Computed values

Formula	Symmetry	Case	Method	Remark	Theoretical band gap E_g [eV]	experiment
Hf₃TiS₄Se₄	Pm	-	rVV10	-	0.23	-
Sr₂ZnNAs	P2₁/m	-	MS-PBEl	-	0.96	-
Pd₆InBi₂	-	(10-10) slab, about 13 Å thick (on the ordered crystal's own axes), with Zn for the outermost Pd	HSE06	-	0.00	-
zirconium(IV) oxide	Pca2₁	-	r2SCAN+D3(BJ)-ATM	-	4.41	ZrO2 (phase not stated): band gap 5.8 eV (gate oxide)
orthorhombic AISe(010) surface	-	17.1 Å film	HSEsol	-	1.46	bulk AgInSe2 (I-42d): band gap 1.2 eV
Ti₄RhPd	P4/mmm	-	HSE12s	-	0.00	-
ScAgSe₂(001) surface	P2₁2₁2₁	13.1 Å film	HISS	-	2.10	-
Co₄PtNi(11-20) surface	P6/mmm	6.0 Å film	r²SCAN	-	0.00	-
AuSn₂	C2/c	-	vdW-DF2	-	0.00	AuSn2 (Pbca): band gap 0 eV (a metal, no gap)
NbO2	P-1	-	vdW-DF2	-	0.00	NbO2 (I41/a): band gap 0.88 eV
Ta₃Zn₂N(001) surface	P4₁32	3.5 Å film	GAM	-	0.00	-
Sr4Bi2O	I4mm	(100) surface, 9.9 Å film	HSE06	-	0.57	-
Bi2Sb4S3Te6	Cm	sheet, 2 layers	HISS	-	0.91	-
TaTcIrAl	F-43m	(110) surface, 8.7 Å film	HSE06	-	0.00	-
Zr3Cr2N5	C2/m	(100) surface, 4.4 Å film	PBEsol	-	0.00	-
Mg2C3	C2/m	(100) surface, 4.7 Å film	HSE06	-	2.21	-
NiCu₂	P-3m1	-	HSE06	-	0.00	-
Pd₇CuAu	Cm	-	PBEsol	-	0.00	-
SrPdSi₃	I4mm	-	LDA	-	0.00	-
TaZn₈(110) surface	I4/mmm	11.6 Å film	r²SCAN	-	0.00	-
ε-iron monosilicide(001) surface	P2₁3	4.4 Å film	PBEsol	-	0.00	bulk FeSi (B20, P213): band gap 0.05 eV (at low temperature, approximate)
ScZrZn₃(001) surface	Cmcm	8.5 Å film	r²SCAN	-	0.00	-
Ni₂PtF₈(001) surface	C2/m	8.3 Å film	HSE06	not the ground state	4.24	-
YCuSi(11-20) surface	P-6m2	4.1 Å film	r²SCAN	-	0.00	-
Zr₂O(11-20) surface	P-3m1	4.9 Å film	PBEsol	-	0.00	-
La₂YNi(110) surface	Pnma	8.6 Å film	HISS	-	0.00	-
TiV₇O₁₆	P1	-	HSE12s	-	2.75	-
Ti3MoC3N	R3m	(11-20) surface, 7.6 Å film	HSE06	-	0.00	-
CZGeSe	C2	-	HSEsol	-	0.95	Cu2ZnGeSe4 (I-4): band gap 1.38 eV (powder, diffuse reflectance)
Cd2OSe	I-42d	(110) surface, 5.9 Å film	HISS	-	2.49	-
BaAgSi(11-20) surface	P6₃/mmc	8.7 Å film	HISS	-	0.00	-
SrZn2F6	C2/m	(010) surface, 8.0 Å film	HSE06	-	6.77	-